* ThCr2Si2-type TbIr2Si2, (100) surface, t_film = 8.1 Å: HSE06 hybrid DFT work function 4.36 eV
* HfTiCu in I4mm, (110) surface, t_film = 10.7 Å: DFT (PBEsol) work function 4.03 eV
* In2Se, (001) slab, t ≈ 9 Å, outermost In atoms replaced with Li: HSE12s work function 2.53 eV
* Pt4Ag5 in I4/mmm, (110) surface, t_film = 12.0 Å: HSE06 hybrid DFT work function 5.30 eV
* LaPtGe2 in Cmcm, (001) surface, 11.0 Å film: r2SCAN+SOC work function 3.87 eV
* BaZn2InSn, (100) slab, thickness t ≈ 9 Å (ordered-cell indices), Ga substitution at the outermost In sites: SOGGA work function 3.46 eV
* hexagonal U2N3, (0001) surface, t_film = 11.3 Å: MS1 work function 3.80 eV
* IrPdGe in P4/nmm, (100) surface, t_film = 5.8 Å: WC work function 4.97 eV
* TaMoSi in Pnma, (001) surface, t_film = 8.0 Å: DFT-LDA work function 4.78 eV
* TaSe2 in P-6m2, sheet, 4 layers: DFT-LDA (remark: doubtful: the cells may differ in a second way, such as a distortion that only some of them made, so their differences needn't come from the stated change) work function 5.83 eV; vs experimental value: TaSe2 (P63/mmc): work function = 5.5 eV (film, 4 layers, in-situ ultraviolet photoemission)
* BaPdAg2In4 in R-3m, (10-10) surface, 4.0 Å film: HSE06 hybrid DFT work function 3.72 eV
* WRh8, (110) film, about 11 Å thick ({100} on the underlying cubic axes), with Pd for the outermost Rh: r2SCAN meta-GGA work function 4.66 eV